{"formula": "hexagonal WC", "case": "applied [1-100]–[11-20] shear of +2.4%", "xc": "WC", "D(E) averaged from about 0.2 eV below to about 0.2 eV above EF [states/eV per atom]": 0.146, "strain energy Es [meV per atom]": 4.283, "stress in shear [GPa]": 5.708}
{"formula": "hexagonal WNbS4", "sg": "P-6m2", "case": "same cell size and shape as WReS4", "xc": "PBE+D3(BJ)", "D(E) averaged from about 0.2 eV below to about 0.2 eV above EF [states/eV per atom]": 0.406}
{"formula": "monoclinic GeCSi6", "sg": "Cm", "xc": "optB88-vdW", "D(E) averaged from about 0.2 eV below to about 0.2 eV above EF [states/eV per atom]": 0.085}
{"formula": "rhombohedral GeSn2C2", "sg": "R3m", "xc": "rVV10", "D(E) averaged from about 0.2 eV below to about 0.2 eV above EF [states/eV per atom]": 0.128}
{"formula": "trigonal ordered InP0.5Sb0.5", "sg": "P3m1", "case": "at a pressure of 1 GPa", "xc": "GGA-PBE", "D(E) averaged from about 0.2 eV below to about 0.2 eV above EF [states/eV per atom]": 0.041}
{"formula": "rhombohedral As2PI", "sg": "R-3m", "case": "at a pressure of 4.5 GPa", "xc": "revPBE+D3(BJ)", "D(E) averaged from about 0.2 eV below to about 0.2 eV above EF [states/eV per atom]": 0.493, "average Fermi velocity [10⁵ m/s]": 8.535}
{"formula": "CoNiSe2", "sg": "P-3m1", "case": "-1% biaxial strain in the (0001) plane", "xc": "WC", "D(E) averaged from about 0.2 eV below to about 0.2 eV above EF [states/eV per atom]": 0.852, "average Fermi velocity [10⁵ m/s]": 3.259}
{"formula": "WC-type MoN", "sg": "P-6m2", "xc": "WC", "D(E) averaged from about 0.2 eV below to about 0.2 eV above EF [states/eV per atom]": 0.529, "average Fermi velocity [10⁵ m/s]": 6.405}
{"formula": "hexagonal Sc3NSe3", "sg": "P-62m", "case": "uniaxially strained by -1.5% along [11-20]", "xc": "LDA", "D(E) averaged from about 0.2 eV below to about 0.2 eV above EF [states/eV per atom]": 0.080}
{"formula": "CsCl-type AgI", "sg": "Pm-3m", "xc": "PBE+D3(BJ)", "remark": "doubtful", "D(E) averaged from about 0.2 eV below to about 0.2 eV above EF [states/eV per atom]": 0.057}
{"formula": "tetragonal HfNb4N5", "sg": "I4/mmm", "xc": "GGA-PBE", "D(E) averaged from about 0.2 eV below to about 0.2 eV above EF [states/eV per atom]": 0.375}
{"formula": "orthorhombic AuGaH4", "sg": "Cmmm", "xc": "MS2", "D(E) averaged from about 0.2 eV below to about 0.2 eV above EF [states/eV per atom]": 0.026}
{"formula": "rhombohedral Mo3Zr2N5", "sg": "R-3m", "case": "same cell size and shape as Hf3Zr2N5", "xc": "GGA-PBE", "D(E) averaged from about 0.2 eV below to about 0.2 eV above EF [states/eV per atom]": 0.548}
{"formula": "orthorhombic NbZr3Si4", "sg": "Pmmm", "xc": "GGA-PBEsol", "D(E) averaged from about 0.2 eV below to about 0.2 eV above EF [states/eV per atom]": 0.467}
{"formula": "fcc Rh", "xc": "r²SCAN", "D(E) averaged from about 0.2 eV below to about 0.2 eV above EF [states/eV per atom]": 1.248, "average Fermi velocity [10⁵ m/s]": 6.346, "Hill-averaged shear modulus GH [GPa]": 163.2, "E_VRH [GPa]": 410.7, "elastic stiffness c11 [GPa]": 446.8, "elastic stiffness c12 [GPa]": 200.9, "expt.": "shear modulus 150 GPa (fcc), Young's modulus 379 GPa (fcc, 293 K), C11 412.6 GPa (single crystal, 300 K), C12 194 GPa (fcc, 300 K)"}
{"formula": "Fe5Mo3", "sg": "Im-3m", "case": "+3.6% biaxial strain in the (111) plane", "xc": "PW91", "D(E) averaged from about 0.2 eV below to about 0.2 eV above EF [states/eV per atom]": 1.103, "DOS spin polarization near EF [%]": 42.02, "maximum site-projected spin moment [μB]": 2.523}